DFT results

| Formula | Symmetry | Theory | Result | experimental value |
|---|---|---|---|---|
| Y2Co2I | P63/mmc | r2SCAN+rVV10 | cell volume per atom 23 Å³/atom | - |
| TlAuCl4 | C2/c | r2SCAN, of the electrons alone, at long wavelengths | optical birefringence 0.271; refractive index 2.119 | - |
| CaHBr | P4/nmm | DFT (PBEsol) | electron–phonon contribution to dE_g/dT near 300 K (lattice held fixed) -0.621 meV/K; PBEsol high-frequency dielectric constant 4.1; ε_static at the PBEsol level 8.5; average energy of the IR-active phonons calculated with PBEsol 43 meV | - |
| melilite-type Sr2MnSi2O7 | - | DFT (r2SCAN) | cell volume per atom 14 Å³/atom | volume 14.21 Å³/atom (293 K, diffraction) |
| K2TlInTe4 | I-42m | r2SCAN+rVV10 | minimum optical vibrational frequency 40 1/cm; highest zone-centre phonon wavenumber with the longitudinal-optical (LO) correction 181 1/cm | - |
| LiCrTeSe | R3m | r2SCAN+rVV10, averaged at 300 K | average hole effective mass 0.61 m₀ | - |
| LiSi8 | P-43m | DFT (PBEsol) | cell volume per atom 18 Å³/atom | - |
| SnPBr | P3m1 | r2SCAN+rVV10 with independent particles and r2SCAN+rVV10's gap, where absorption reaches 1 per μm | absorption onset (α = 1 μm⁻¹) 1.88 eV | - |
| CaCN3H3 | P-6 | r2SCAN+rVV10 | cell volume per atom 10 Å³/atom | - |
| lithium azide (LiN3) | C2/m | hybrid DFT (HSE06) | static ε_r 12 | - |
| Cu2ZrBr3Cl3 | P3 | DFT (r2SCAN) | net spin moment 0.0 μB/atom | - |
| Ag2TiO3 | C2/m | DFT (r2SCAN) | calculated E_P at the smallest direct gap 0.00 eV | - |